Computed values

LDA predicts that a 2D sheet of MoSeTe in P-3m1, no. 164 (2-layer slab) has an E_vac − E_VBM of 5.71 eV.
PBEsol gives the (11-20) surface of In2GaAlO6 in R-3 (7.9 Å film) an E_vac − E_VBM of 6.54 eV.
r2SCAN predicts that the (110) facet of chalcopyrite AgInSe2 (6.4 Å thick film) has an E_vac − E_VBM of 5.91 eV.
LDA predicts that the (10-10) surface of wurtzite AlN in P63mc (10.7 Å film) has an E_vac − E_VBM of 5.90 eV. Experimentally, AlN (P63mc) has an ionisation energy of 9.5 eV (air-exposed epitaxial film, unchanged after sputter and anneal, synchrotron ARUPS).
LDA gives a 2D sheet of O2Pt in P63mc, no. 186 (5-layer slab) (remark: doubtful) an E_vac − E_VBM of 7.12 eV.
revPBE+D3(BJ) gives the (0001) facet of BiRb3 in P63/mmc, no. 194 (11.6 Å thick film) an E_vac − E_VBM of 2.05 eV.
PBE gives a sheet of 3R-WS2 in R3m (2 layers) (remark: doubtful) an E_vac − E_VBM of 5.13 eV. In the lab, WS2 (R3m) shows an ionisation energy of 5.74 eV (film, 1 layer).
PBE+D3(BJ) gives a sheet of Sn3ZnO4 in Pmm2 (2 layers) (remark: doubtful) an E_vac − E_VBM of 3.99 eV.